Calculated properties

According to PET-OMAD-S (machine-learned potential), rutile GeO2 (P42/mnm) (+0.75% uniaxial strain along [001]) has a volume of 9.4 Å³/atom. Measurements on unstrained GeO2 (P42/mnm) find a volume of 9.21 Å³/atom (diffraction). At the DFT-LDA level, a freestanding sheet of HfZrSnSe6 (hafnium zirconium tin selenide) (in-plane εxx = εyy = +4.5%) shows an ionization energy of 6.28 eV. At the GGA-PBEsol level, the Cu-Sn compound Cu3Sn (P63/mmc) (uniaxially strained by +3% along [1-100]) shows a volume of 14.0 Å³/atom. Experiment gives unstrained Cu3Sn (Cmcm) a volume of 14.29 Å³/atom (293 K, diffraction). At the SevenNet-l3i5 (machine-learned potential) level, Zr3Ti3In2C2 (P-4m2) shows an energy of formation of -0.58 eV/atom. At the rev-vdW-DF2 level, GeBi2Sb2Se7 (P3m1) shows an energy of formation of -0.32 eV/atom. According to GGA-PBE, BaAg2ZrTe4 (barium silver zirconium telluride) (Cmm2) has a lowest optical phonon at the zone centre (negative if imaginary) of 23.26 cm⁻¹, a mean electronic relative permittivity of 7.641 and a long-wavelength refractive index (mean over directions) of 2.764. According to GGA-PBE, the Co-Ni-Cu-Sn compound CoNiCuSn (P21/m) (uniaxially strained by -1.5% along [001]) has a longest distance from Ni to its first shell of neighbours of 2.972 Å and a mean transverse strain of 0.524 %. According to r2SCAN meta-GGA, Ga3AlP3As (Cm) (+1.5% equibiaxial strain in (001)) (remark: doubtful) has a mean electron mass of 0.24 m_e. According to MACE-MPA-0 (machine-learned potential), NdBO3 (Pnma) (at 3 GPa) has a volume of 11.7 Å³/atom. Measurements on NdBO3 (Pnma) at ambient pressure find a volume of 11.73 Å³/atom (diffraction). At the GGA-PBE level, TaTiSi4 (tantalum titanium silicide) (F222) (under 2.5 GPa) shows a volume of 14.2 Å³/atom. According to MS2, SnGeO2Te2 (Cmmm) has a calculated band gap of 0.00 eV. At the revPBE level, L12 Fe3Pt (Pm-3m) shows a density of states within about 0.2 eV of the Fermi level of 1.099 states/eV per atom, a mean Fermi velocity of 2.896 10⁵ m/s, a spin polarisation near the Fermi level of -66.13 % and a largest spin moment on one atom of 2.793 μB. In experiments on it, the ordered moment is 2.7 μB (for Fe). According to PET-OMat-S (machine-learned potential), ordered Ge0.25Si0.75C (P3m1) (-1.5% equibiaxial strain in (0001)) has a volume of 10.6 Å³/atom. At the GGA-PBE level, Zr2SiN4 (Imma) (with the lattice vectors of Ge2SiN4) shows a calculated band gap of 0.00 eV. At the GGA-PBEsol level, ordered Mg0.6Cd0.4O (Immm) (+2% equibiaxial strain in (001)) shows a hole mass (harmonic mean over directions) of 1.634 m_e, an energy relative to the unstrained cell of 7.059 meV/atom and a mean in-plane stress, positive in tension of 5.098 GPa. According to PET-MAD-S 1.6+D3(BJ) (machine-learned potential), CaHgF2I2 (R-3m) (remark: without LO-TO splitting) has a top optical phonon of 450 cm-1.